Computed values

In the lab, SrFeO3 (Pm-3m) shows a bulk modulus of 146 GPa. perovskite strontium ferrate(IV) was studied in r²SCAN+U, where its log-log slope of magnetic moment versus volume equals 0.24 and its hydrostatic bulk modulus equals 165 GPa.
Within r2SCAN, V6Cr5Fe [Immm] is found to have a log-log slope of magnetic moment versus volume of 3.95 and a hydrostatic bulk modulus of 130 GPa.
EuCu2Sb2 [P4/nmm] was studied in r2SCAN, where its log-log slope of magnetic moment versus volume equals 0.02 and its hydrostatic bulk modulus equals 71.7 GPa.
HfNiRh4Zn2 [P4/mmm] was studied in r2SCAN, where its log-log slope of magnetic moment versus volume equals 0.68 and its hydrostatic bulk modulus equals 205 GPa.
Within r2SCAN, FeNi2PdN [P4/mmm] is found to have a log-log slope of magnetic moment versus volume of 0.49 and a hydrostatic bulk modulus of 214 GPa.
Within r2SCAN, TaMn2B4 [Immm] is found to have a log-log slope of magnetic moment versus volume of 1.35 and a hydrostatic bulk modulus of 262 GPa.
Within r2SCAN, Mn2Pd6Ag [C2/m] is found to have a log-log slope of magnetic moment versus volume of 0.27 and a hydrostatic bulk modulus of 152 GPa.
Within r2SCAN, MnNbPdSe4 [Cm] is found to have a log-log slope of magnetic moment versus volume of 0.20 and a hydrostatic bulk modulus of 42.8 GPa.
Within r2SCAN, Ba5Mg3 [P4/mmm] is found to have a log-log slope of magnetic moment versus volume of 0.94 and a hydrostatic bulk modulus of 12.7 GPa.
Within r2SCAN, TaNi3Pt4 [I4/mmm] is found to have a log-log slope of magnetic moment versus volume of 2.40 and a hydrostatic bulk modulus of 237 GPa.
CaCr6S8 [R-3] was studied in r2SCAN, where its log-log slope of magnetic moment versus volume equals 0.52 and its hydrostatic bulk modulus equals 53.9 GPa.
Within r2SCAN, Co2AlGe [Fm-3m] is found to have a log-log slope of magnetic moment versus volume of 1.16 and a hydrostatic bulk modulus of 196 GPa.